Compound  Space group  experimental value  Method  Calculated band gap [eV]
wurtzite CdTe  P63mc  CdTe (P63mc): band gap 1.47 eV (film, UV-Vis absorption)  HSE06+D3  1.72
Tl<sub>3</sub>SbS<sub>3</sub>  R3m  band gap 1.48 eV (direct)  HSE06 hybrid DFT  2.21